Calculated properties

## C15 Rh2Y
vdW-DF-cx results
volume: 17 Å^3/atom
measured: volume 17.56 Å³/atom (diffraction)

## half-Heusler LuPtBi [F-43m]
PBE results
volume: 25 Å^3/atom

## Cr5B3 [I4/mcm]
r2SCAN0 results
volume: 9 Å^3/atom
measured: volume 9.91 Å³/atom (diffraction)

## cubic zirconium(IV) nitride
SCAN results
volume: 11 Å^3/atom
measured: volume 10.94 Å³/atom (diffraction)

## EuKGeS4 [P2_1, monoclinic]
vdW-DF3-opt2 results
volume: 25 Å^3/atom
measured: volume 25.33 Å³/atom (167 K, diffraction)

## potassium tungstate [C2/m, monoclinic]
LDA results
volume: 17 Å^3/atom
measured: volume 18.36 Å³/atom (diffraction)

## Fe7C3 [Pnma]
r2SCANh results
volume: 9 Å^3/atom
measured: volume 9.31 Å³/atom (diffraction)

## RbTi2(PO4)3 [R-3c]
r2SCAN results
volume: 13 Å^3/atom
measured: volume 12.97 Å³/atom (295 K, diffraction)

## beta-silver iodide
OFR2 results
volume: 34 Å^3/atom
measured: volume 34.03 Å³/atom (diffraction)

## zircon-type lutetium orthovanadate [I4_1/amd, tetragonal]
LDA results
volume: 12 Å^3/atom
measured: volume 12.80 Å³/atom (298 K, diffraction)

## copper zinc silicon sulfide [Pmn2_1, orthorhombic]
r2SCAN+rVV10 results
volume: 18 Å^3/atom
measured: volume 18.26 Å³/atom (296 K, diffraction)

## chalcopyrite cadmium germanium phosphide
r2SCAN+D4 results
volume: 22 Å^3/atom
measured: volume 22.15 Å³/atom (diffraction)